DFT results

ZrCu (space group Cm) (ε_[001] = -3%, uniaxial) was studied in r2SCAN meta-GGA, where its cell parameter a equals 6.630 Å, its lattice constant b equals 8.312 Å, its c-axis lattice parameter equals 5.116 Å, its mass density equals 7.437 g/cm³, its ⟨dNN⟩ equals 2.623 Å and its shortest Zr–neighbor distance in the first coordination shell equals 2.614 Å. When unstrained ZrCu (amorphous, metallic glass) is measured, the density is 7.33 g/cm³. Within HSE06 hybrid DFT, Ca2TeF2 (space group P-3m1) (under biaxial strain of -1.5% in the (11-20) plane) is found to have a cell parameter a of 4.146 Å, a c-axis lattice parameter of 6.874 Å, a mass density of 3.928 g/cm³, a ⟨dNN⟩ of 2.419 Å, a shortest F–neighbor distance in the first coordination shell of 2.253 Å and a longest F–X distance (X = first-shell neighbor) of 2.558 Å. Within HSE06+D3, C4H4O2 (space group P-1) (at 2 GPa) is found to have a cell parameter a of 4.798 Å, a lattice constant b of 6.523 Å, a c-axis lattice parameter of 6.730 Å, a mass density of 1.556 g/cm³, a ⟨dNN⟩ of 1.127 Å and a shortest O–neighbor distance in the first coordination shell of 1.016 Å. Experiment gives C4H4O2 (P-1) a = 5.067, b = 7.064, c = 7.163 Å (single crystal, 226 K, single-crystal X-ray diffraction, on the paper's own axes). Within HSE06 hybrid DFT, PbCaLi2Cl6 (space group R3) (ε_[0001] = -1.5%, uniaxial) is found to have a cell parameter a of 6.839 Å, a c-axis lattice parameter of 18.05 Å, a mass density of 3.228 g/cm³, a ⟨dNN⟩ of 2.560 Å, a shortest Cl–neighbor distance in the first coordination shell of 2.458 Å and a longest Cl–X distance (X = first-shell neighbor) of 2.903 Å. ZrHf4S8Te2 (space group C2/m) (under an applied pressure of 0.5 GPa) was studied in r²SCAN+D3(BJ), where its cell parameter a equals 22.25 Å, its lattice constant b equals 3.688 Å, its c-axis lattice parameter equals 9.098 Å, its mass density equals 6.031 g/cm³, its ⟨dNN⟩ equals 2.559 Å and its shortest Te–neighbor distance in the first coordination shell equals 2.858 Å. Within r2SCAN meta-GGA, IrRuLaAsP (space group C222) is found to have a cell parameter a of 5.700 Å, a lattice constant b of 11.54 Å, a c-axis lattice parameter of 5.710 Å, a mass density of 9.516 g/cm³ and a ⟨dNN⟩ of 2.532 Å. Within r²SCAN+D3(BJ), Br (space group C2/m) is found to have a cell parameter a of 7.062 Å, a lattice constant b of 4.055 Å, a c-axis lattice parameter of 5.255 Å, a mass density of 3.932 g/cm³, a ⟨dNN⟩ of 2.319 Å and a lattice parameter β (conventional cell) of 116.2 degrees. Experimentally, Br2 (solid, Cmce) has a density of 4.05 g/cm³ (solid). ordered Sr2Al2.5Ga0.5 (space group Amm2) was studied in r2SCAN meta-GGA, where its cell parameter a equals 4.453 Å, its lattice constant b equals 4.878 Å, its c-axis lattice parameter equals 27.64 Å, its mass density equals 3.070 g/cm³ and its ⟨dNN⟩ equals 2.927 Å.